Formula	Symmetry	Case	Theory	Remark	Result	measured
LiIr3	Imm2, #44	-	r2SCAN, from the Fermi surface	-	mean plasma frequency 6.21 eV	-
PrGaTe2	P21/m, #11	-	r²SCAN	-	formation energy -1.2 eV per atom	-
wurtzite-derived zinc titanium nitride	-	-	r²SCAN	-	volume 12 Å³ per atom	-
Bi5In2O12	C2/m, #12	-	r²SCAN	the magnetic order is undecided	largest atomic moment 0.15 μB; magnetisation 0.04 T; size of the spin polarisation at Fermi level 56 %; lead of parallel spins over the best other order 0.0 meV per magnetic atom	-
BaMg6Zn2	P2/m	-	vdW-DF-cx	-	magnetic moment 0.0 μB per atom	-
NiV2Te2O10	P-1, #2	-	r2SCAN+U	-	magnetic moment 0.0 μB per atom	-
CrUO4 (chromium uranate)	Pbcn, #60	-	r²SCAN	-	magnetic moment 0.7 μB per atom	-
As4S4 (tetraarsenic tetrasulfide)	C2/c, #15	(11-2) slab	r2SCAN+rVV10	-	surface energy 0.2 J/m²	-
Sc4Bi3Te	Cmmm, #65	-	r2SCAN+rVV10	-	magnetic moment 0.0 μB per atom	-
B1 vanadium carbide	-	-	r²SCAN	-	magnetic moment 0.0 μB per atom	-
CuInSiSe4	I-4, #82	-	r2SCAN+rVV10	-	shear modulus 21 GPa; Young's modulus 54 GPa	-
CdGa4Sb4S	R3m, #160	-	r2SCAN+rVV10	-	lattice thermal conductivity along a at 300 K by the Boltzmann equation in r2SCAN 14.31 W/(m K); lattice thermal conductivity along b at 300 K by the Boltzmann equation in r2SCAN 14.31 W/(m K); lattice thermal conductivity along c at 300 K by the Boltzmann equation in r2SCAN 9.49 W/(m K); free path beyond which half of the heat is carried at 300 K by the Boltzmann equation in r2SCAN 153.9 nm; mean lattice thermal conductivity with one isotope of each element at 300 K by the Boltzmann equation in r2SCAN 12.92 W/(m K); share of the heat-carrying phonons' scattering that is by four-phonon collisions at 300 K by the Boltzmann equation in r2SCAN 17.1 %	-
calcium-ferrite-type NaFeSnO4	-	-	r2SCAN+U	-	theoretical least direct gap 2.41 eV	-
ZrSiTe (zirconium silicon telluride)	P4/nmm, #129	-	phonons alone in PBEsol, at 300 K, with spin-orbit coupling	-	phonon-limited resistivity at 300 K, with spin-orbit coupling 28.46 μΩ cm; mean free path of electrons at 300 K, with spin-orbit coupling 30.8 nm	-
Hf2PtN	Cmcm	-	r²SCAN	-	magnetic moment 0.0 μB per atom	-
Na4CuO3	Cc, #9	-	r2SCAN+U with independent particles and r2SCAN+U's gap, where absorption reaches 1 per μm	by direct transitions alone, 0.07 eV above the indirect gap	photon energy at which absorption reaches 1 per μm 1.59 eV	-
AgZnInTe3	Cm, #8	-	phonons at Γ and the response to a field (r2SCAN+rVV10)	-	static permittivity, as AMSET was given it 11.6; polar phonon's effective energy 21 meV	-
C15b Laves phase CaMgNi4	-	-	r²SCAN	-	largest atomic moment 0.39 μB; magnetisation 0.19 T; size of the spin polarisation at Fermi level 46 %; lead of parallel spins over the best other order 9 meV per magnetic atom	-
α-zinc pyrovanadate	-	-	r2SCAN, quasi-harmonic to first order	-	mean linear thermal expansion at 300 K by r2SCAN 1.5 10⁻⁶/K; mean linear thermal expansion from 300 to 1000 K by r2SCAN 2.7 10⁻⁶/K; mean Grüneisen parameter at 300 K by r2SCAN 0.10; thermal pressure coefficient at 300 K by r2SCAN 0.23 MPa/K; thermal expansion along a at 300 K by r2SCAN 1.0 10⁻⁶/K; thermal expansion along b at 300 K by r2SCAN 5.4 10⁻⁶/K	-
ordered ZnTe0.125Se0.875	F-43m, #216	gap: G0W0, wavelength: 1550, height: 310	MPB, on r2SCAN with the gap of G0W0 from r2SCAN	-	least pitch of two waveguides at 1550 nm 1654 nm	-
cotunnite-type calcium hydride	Pnma, #62	-	optB86b-vdW	-	volume 12 Å³ per atom	volume = 12.25 Å³/atom (150 K, diffraction)
Ba2Ge2Te5	Pna21, #33	-	r2SCAN+rVV10	-	volume 34 Å³ per atom	-
ThZr4	I4/m	-	r²SCAN	-	density 7.98 g/cm³; energy above competing phases 60 meV/atom; cohesive energy 5.67 eV/atom; states at Fermi level 1.19 per eV per atom	-
Sc5SbTe4	R-3m, #166	gap: HSE06	Meep, on r2SCAN+rVV10	-	mask's difference in best focus between two pitches 5.8 nm; contrast of the mask's dense lines 95.3 %	-